With PET-MAD-S 1.6 (machine-learned potential), we obtain for CaO$_4$Ti$_2$ (Cmcm) ((001)-plane biaxial strain: +0.5%) a volume of 11 Å³ per atom. Experimentally, unstrained CaO4Ti2 (Cmcm) has a volume of 10.87 Å³/atom (diffraction).
Calculations on AlMo$_4$N$_2$Ru (P$\bar{6}$m2) (uniaxially strained by -1% along [11$\bar{2}$0]) with r2SCAN meta-GGA yield a volume of 13 Å³ per atom.
With DFT (PBEsol), we obtain for Sc2VPO8 (I-4m2) (at 3 GPa) a volume of 11 Å³ per atom.
Calculations on Al$_7$As$_3$Sb$_4$ (R3m) with r2SCAN meta-GGA yield a volume of 27 Å³ per atom.